First-principles data

We ran BEEF-vdW on platinum dibromide (Pa-3) (remark: doubtful: the cell is unstable against strain in DFT) and found that its elastic constant C11 is -321.4 GPa, its elastic constant C12 is 257.6 GPa and its elastic constant C44 is -2.04 GPa.

When CaTaN2 (I41/amd) is calculated with HSE12s, the volume is 12 Å³ per atom.

We ran PET-OMat-S (machine-learned potential) on HfKTe₂ (R3m) and found that its bulk modulus is 33 GPa.

When Pd₂Sc₃Zr (P4/mmm) is calculated with hybrid DFT (HSE06), the density of states within about 0.2 eV of the Fermi level is 0.735 states/eV per atom.

When AlNaSiTe₄ (I-4) is calculated with vdW-DF2, the calculated smallest direct gap is 1.558 eV.

When Sc4C2SbAs (P-6m2) is calculated with DFT (r2SCAN), the volume is 17 Å³ per atom.

When MoW₆ (C2/m) (at 6 GPa) is calculated with PET-MAD-S 1.6 (machine-learned potential), the volume is 16 Å³ per atom.

When ScAgCu4 (F-43m) is calculated with DFT (PBEsol) (remark: without LO-TO splitting), the top optical phonon is 329 cm⁻¹.

We ran mBEEF on Gd₂MoO₆ (I-42m) and found that its hole mass (harmonic mean over directions) is 2.302 m_e and its largest spin moment on one atom is 6.826 μB.

When TiSn3S8 (P3m1) is calculated with HSEsol, the calculated smallest direct gap is 1.401 eV.

When As₂O₂S (C2) is calculated with DFT-LDA, the hole mass (harmonic mean over directions) is 1.025 m_e.

We ran HSE06+D3 on C₈H₈Br₄ (P2₁/c) (+0.75% (001) biaxial strain) and found that its lattice constant a is 6.708 Å, its lattice constant b is 12.69 Å, its lattice constant c is 8.485 Å, its density is 2.518 g/cm³, its mean distance to the nearest neighbour is 1.298 Å and its shortest distance from H to its first shell of neighbours is 1.088 Å. When C8H8Br4 (P21/c) is measured, a = 6.603 Å (173 K, X-ray diffraction, on the paper's own axes).

When AuBrS₂ (C222₁) is calculated with PET-OMat-S+D3(BJ) (machine-learned potential) (remark: without LO-TO splitting), the top optical phonon is 632 cm⁻¹.

We ran LDA (VWN) on triiron silicide (Fm-3m) and found that its density of states within about 0.2 eV of the Fermi level is 1.084 states/eV per atom, its mean Fermi velocity is 1.707 10⁵ m/s, its spin polarisation near the Fermi level is 30.69 % and its largest spin moment on one atom is 2.403 μB. In the lab, it shows an ordered moment of 2.2 μB (DO3, for Fe, Fe [B] site, 8 Fe neighbours).

We ran evGW0@PBEsol on O₁₂WY₆ (R-3) and found that its calculated smallest direct gap is 5.325 eV.

We ran DFT (r2SCAN) on Cl₆GaPd (P-1) and found that its density is 3.739 g/cm³, its mean distance to the nearest neighbour is 2.326 Å, its lattice constant a is 5.964 Å, its lattice constant b is 5.992 Å, its lattice constant c is 6.420 Å and its mean distance from the Cl site to its first shell of neighbours is 2.374 Å.

We ran rSCAN on Ba₄MgO₅ (I4/m) and found that its volume is 19 Å³ per atom.

When anhydrous copper nitroprusside (C₅CuFeN₆O) ((110) biaxial strain, ε∥ = +1.6%, ε⊥ = 0) is calculated with WC, the largest spin moment on one atom is 0.621 μB.

We ran r2SCAN+rVV10 on ordered Si₀.₅Ge₀.₅SbSe₃ (R3) and found that its calculated band gap is 0.7 eV.

We ran PET-OMat-S (machine-learned potential) on CdNi₄Y (F-43m) (+1% (001) biaxial strain) and found that its volume is 15 Å³ per atom.

When BIn₂NSc₆ (P4/mmm) is calculated with DFT (PBEsol), the bulk modulus is 97 GPa.

We ran optB86b-vdW on AsAuC₂Ta₄ (P-6m2) and found that its density of states within about 0.2 eV of the Fermi level is 0.363 states/eV per atom.

We ran DFT (r2SCAN) on Ga₂La (P6/mmm) (-2.4% (11-20) biaxial strain) (remark: without LO-TO splitting) and found that its top optical phonon is 261 cm⁻¹.

When Li2O (Pnma) (+0.75% uniaxial strain along [001]) is calculated with PBEsol+D3(BJ) (remark: doubtful: the differences between the cells may be largely numerical noise or rounding), the mean electron mass is 0.76 electron masses.

When Nb7Sn (I4/mmm) (+1.2% biaxial strain in the (110) plane) is calculated with DFT (r2SCAN), the volume is 19 Å³ per atom.

We ran PET-OMAD-S (machine-learned potential) on Ta2Nb4As3P3 (Cm) and found that its lowest optical phonon at the zone centre (negative if imaginary) is 102.5 cm⁻¹.

We ran GLLB-SC on scandium oxide chloride (Pmmn) and found that its mean electron mass is 1.30 electron masses.

We ran DFT (PBEsol) on Al₄CuNi₂Pt (Amm2) and found that its energy of formation is -0.6 eV per atom.

When Co₅Fe₇NiPt (P4mm) is calculated with DFT (PBEsol), the density of states within about 0.4 eV of the Fermi level is 0.952 states/eV per atom, the spin polarisation near the Fermi level is -61.73 % and the largest spin moment on one atom is 2.779 μB.

We ran RPA@PBEsol on CoFeTi₂ (P4/mmm) (remark: doubtful: it includes the strain energy of another functional's geometry) and found that its energy of formation is -0.3 eV per atom.

We ran DFT (PBEsol) on MnFeCo20Cu2 (Amm2) (remark: doubtful) and found that its energy of formation is 0.0 eV per atom.

When In2BiS4 (Imma) is calculated with DFT (r2SCAN), the volume is 26 Å³ per atom.